Calculated properties

formula  theory  unit cell dimension a [Å]  density [g/cm^3]  average nearest-neighbor distance ⟨d_NN⟩ [Å]  experiment
rocksalt YS  GGA-PBEsol  5.458  4.942  2.729  a = 5.466 Å, density = 4.83 g/cm³